{"formula": "delafossite CuYO2", "sg": "R-3m", "xc": "GW (G0W0@PBE)", "calculated Eg^dir [eV]": 3.747}
{"formula": "Sc2AlN3 (scandium aluminum nitride)", "sg": "P-3m1", "case": "+0.8% uniaxial strain along [0001]", "xc": "r2SCAN meta-GGA", "cell volume per atom [Å3/atom]": 10.4}
{"formula": "alpha-cesium tin triiodide", "case": "+1.6% uniaxial strain along [001]", "xc": "PW91", "cell volume per atom [Å3/atom]": 50.5, "lab value": "unstrained CsSnI3 (Pnma): volume = 43.59 Å³/atom (300 K, diffraction)"}
{"formula": "Sn4SSeTe2", "sg": "Pm", "case": "+0.8% biaxial strain in the (001) plane", "xc": "MACE-MPA-0 (machine-learned potential)", "remark": "doubtful: it relaxed to a cell whose proportions differ from the given one's by over 8%", "elastic strain energy [meV per atom]": 0.332, "mean in-plane stress (negative in compression) [GPa]": 0.214}
{"formula": "L10 GaTi", "case": "+1.2% biaxial strain in the (001) plane", "xc": "DFT (PBEsol)", "remark": "doubtful", "mean in-plane stress (negative in compression) [GPa]": 2.317}
{"formula": "cubic gallium(III) arsenide", "xc": "DFT (PBEsol)", "Poisson's ratio (Voigt–Reuss–Hill average)": 0.241, "estimated Vickers hardness (empirical correlation) [GPa]": 6.310, "polycrystalline longitudinal elastic wave velocity vl [km/s]": 4.865, "S-wave velocity of the polycrystalline material [km/s]": 2.840, "Debye temperature from elastic constants [K]": 328.9, "lab value": "Poisson's ratio = 0.24, Knoop hardness = 7.35 GPa (Knoop microindentation), longitudinal speed of sound = 5.2 km/s (293 K), transverse speed of sound = 3.35 km/s (300 K), Debye temperature = 345 K (zincblende, 0 K, from elastic constants)"}
{"formula": "intermetallic IrCo2Ni", "sg": "P4/mmm", "xc": "r2SCAN meta-GGA", "remark": "doubtful; without LO-TO splitting", "maximum zone-center phonon frequency (no LO-TO splitting) [cm-1]": 251}
{"formula": "IrMoO5 (iridium molybdenum oxide)", "sg": "Amm2", "case": "-2.4% biaxial strain in the (001) plane", "xc": "LAK", "density of states N(E) averaged over approximately EF ± 0.2 eV [states/eV per atom]": 0.227}
{"formula": "MnSe", "sg": "Fm-3m", "xc": "DFT (PBEsol)", "remark": "not the ground state", "cell volume per atom [Å3/atom]": 17.9, "lab value": "volume = 20.66 Å³/atom (diffraction)"}
{"formula": "zinc-blende cadmium(II) telluride", "sg": "F-43m", "case": "at 3 GPa", "xc": "r2SCAN meta-GGA", "cell volume per atom [Å3/atom]": 33.1, "lab value": "CdTe (F-43m) at ambient pressure: volume = 34.01 Å³/atom (diffraction)"}
{"formula": "Mo2VReS8 (molybdenum vanadium rhenium sulfide)", "sg": "Pmm2", "xc": "PBE+D3(BJ)", "formation energy from the elements [eV atom⁻¹]": -0.87}
{"formula": "CdTeMoO6", "case": "sheet, +3% uniaxial strain in its plane, at right angles to a shortest lattice vector", "xc": "DFT (PBEsol)", "electron affinity χ [eV]": 4.86}
{"formula": "Y2Ga3AlN6 (yttrium gallium aluminum nitride)", "sg": "Cm", "xc": "AM05", "cell volume per atom [Å3/atom]": 13.0}
{"formula": "Al4Sb3As", "sg": "P3m1", "xc": "DFT (PBE)", "formation energy from the elements [eV atom⁻¹]": -0.21}
{"formula": "intermetallic Fe3Co2Ni7", "sg": "Pmm2", "xc": "MS2", "density of states N(E) averaged over approximately EF ± 0.4 eV [states/eV per atom]": 0.514, "spin polarisation of the electronic states near the Fermi level [%]": -39.02, "maximum spin magnetic moment on a single atom [μ_B]": 3.002}
{"formula": "3C-carborundum", "sg": "F-43m", "case": "-0.75% uniaxial strain along [110]", "xc": "GW (G0W0@PBEsol)", "calculated electronic band gap [eV]": 2.17, "lab value": "unstrained SiC (3C, F-43m): band gap = 2.23 eV"}
{"formula": "CrSi2-type Sn2Hf", "xc": "r2SCAN meta-GGA", "lattice parameter along the a axis [angstrom]": 5.512, "c lattice constant [angstrom]": 7.623, "mass density [g/cm³]": 10.33, "average nearest-neighbor distance ⟨dNN⟩ [angstrom]": 2.997, "shortest bond length from Sn to its first coordination sphere [angstrom]": 2.997, "longest Sn–neighbour distance in the first coordination sphere [angstrom]": 3.193, "lab value": "a = 5.482, c = 7.611 Å (polycrystal, powder X-ray diffraction)"}
{"formula": "Na2FBr", "sg": "R-3m", "case": "on the lattice of Na2FCl", "xc": "DFT (PBEsol)", "total (electronic + ionic) dielectric constant": 6.0}
{"formula": "HgZnS2 (mercury zinc sulfide)", "sg": "P3m1", "xc": "PBE0", "calculated Eg^dir [eV]": 2.189}
{"formula": "rubidium hexaiodotellurate(IV) (Rb2TeI6)", "sg": "Fm-3m", "xc": "DFT (PBEsol)", "remark": "without LO-TO splitting", "maximum zone-center phonon frequency (no LO-TO splitting) [cm-1]": 172}
{"formula": "SrCu3Cr4O12 (strontium copper chromium oxide)", "sg": "Im-3", "xc": "PBE+U", "cell volume per atom [Å3/atom]": 10.2}
{"formula": "Co3Zr3Ge2Si", "sg": "P-6", "xc": "DFT (PBEsol)", "net magnetization [μB per atom]": 0.07}
{"formula": "Al3P2As", "sg": "C222", "xc": "DFT (PBEsol)", "formation energy from the elements [eV atom⁻¹]": -0.52}
{"formula": "In2GaAs3", "sg": "P63mc", "case": "+0.5% biaxial strain in the (0001) plane", "xc": "DFT-LDA", "elastic strain energy [meV per atom]": 0.538, "mean in-plane stress (negative in compression) [GPa]": 0.654}
{"formula": "YInGa2O6 (yttrium indium gallium oxide)", "sg": "R3", "xc": "DFT (PBEsol)", "cell volume per atom [Å3/atom]": 11.2}
{"formula": "HfZrS4 (hafnium zirconium sulfide)", "case": "two-dimensional crystal, +3% biaxial strain in its plane", "xc": "r²SCAN+rVV10", "calculated electronic band gap [eV]": 1.88}
{"formula": "GaAlO3 (gallium aluminum oxide)", "sg": "C2/m", "case": "on the lattice of InAlO3", "xc": "DFT (PBEsol)", "average nearest-neighbor distance ⟨dNN⟩ [angstrom]": 1.880, "average Ga-site bond length (6 nearest neighbors) [angstrom]": 2.118}
{"formula": "Ag5InSnSb", "sg": "Pmm2", "case": "-3% biaxial strain in the (001) plane", "xc": "PW91", "density of states N(E) averaged over approximately EF ± 0.2 eV [states/eV per atom]": 0.317, "elastic strain energy [meV per atom]": 2.254, "mean in-plane stress (negative in compression) [GPa]": -0.394}
{"formula": "Ge3C", "sg": "R3m", "xc": "DFT-LDA", "mass density [g/cm³]": 5.712, "average nearest-neighbor distance ⟨dNN⟩ [angstrom]": 2.107, "lattice parameter along the a axis [angstrom]": 3.575, "c lattice constant [angstrom]": 18.12, "average C-site bond length (4 nearest neighbors) [angstrom]": 2.102}
{"formula": "Hf2ZrTiO8", "sg": "Pmm2", "xc": "DFT (PBEsol)", "lattice parameter along the a axis [angstrom]": 3.520, "b [angstrom]": 7.064, "c lattice constant [angstrom]": 5.163, "mass density [g/cm³]": 8.072, "average nearest-neighbor distance ⟨dNN⟩ [angstrom]": 1.997, "shortest bond length from O to its first coordination sphere [angstrom]": 1.924}
{"formula": "α-vanadia", "sg": "Pmmn", "case": "+1% biaxial strain in the (100) plane", "xc": "PBE0", "calculated electronic band gap [eV]": 4.16, "lab value": "unstrained V2O5 (orthorhombic Pmmn): optical gap = 2.08 eV (powder, 300 K, UV-vis diffuse reflectance)"}
{"formula": "intermetallic AuNiSn2", "sg": "P3m1", "xc": "PET-OMat-S (machine-learned potential)", "lowest ω_opt(Γ) (< 0 if imaginary) [cm-1]": 38.39}